Computed values

crystal	space group	functional	result	experiment
orthorhombic NaMoO(P2O7)	P212121	hybrid DFT (HSE06)	maximum absolute local magnetic moment on Mo (atomic-sphere integration) 0.42 Bohr magnetons	-
VWMo6	Cmmm	DFT (r2SCAN)	atomic volume 15 Å^3/atom	-
CsRb2MgCl5	Immm	r2SCAN+rVV10	first-neighbor distance r(Mg–Cl) 2.47 Å; first-neighbor distance r(Rb–Cl) 3.18 Å; first-neighbor distance r(Cs–Cl) 3.64 Å	-
monoclinic NH4C2HO4	P21/c	r2SCAN+rVV10	effective mass of electrons 2.60 m0	-
Zr2Ni7	C2/m	DFT (r2SCAN)	ΔEf -0.4 eV/atom	formation enthalpy -413.4 kJ/mol (powder, calorimetry)
monoclinic K2AcPuTe4	P2/m	r2SCAN+rVV10	electron density-of-states effective mass 9.5 m0; CB effective density of states at 300 K 7.3e+20 per cm³; E(next same-spin CB) − E(lowest CB) 0.02 eV; effective mass (holes) 2.0 m0; density of states effective mass of holes 1.8 m0; valence band effective density of states Nv at 300 K 6.3e+19 per cm³	-
tetragonal ZrTi2Pd	P4/mmm	DFT (r2SCAN)	11 component of the elastic stiffness tensor in Voigt notation 207 GPa; 12 component of the elastic stiffness tensor in Voigt notation 85.1 GPa; 13 component of the elastic stiffness tensor in Voigt notation 101 GPa; 33 component of the elastic stiffness tensor in Voigt notation 151 GPa; 44 component of the elastic stiffness tensor in Voigt notation 76.0 GPa; 66 component of the elastic stiffness tensor in Voigt notation 48.3 GPa	-
rhombohedral Ca3SeO6	R-3	DFT (r2SCAN)	elastic shear modulus 51.9 GPa; Young's modulus 136 GPa; ν 0.31; ρ 3.74 g/cm^3; incompressibility K 117 GPa; AU 0.27	-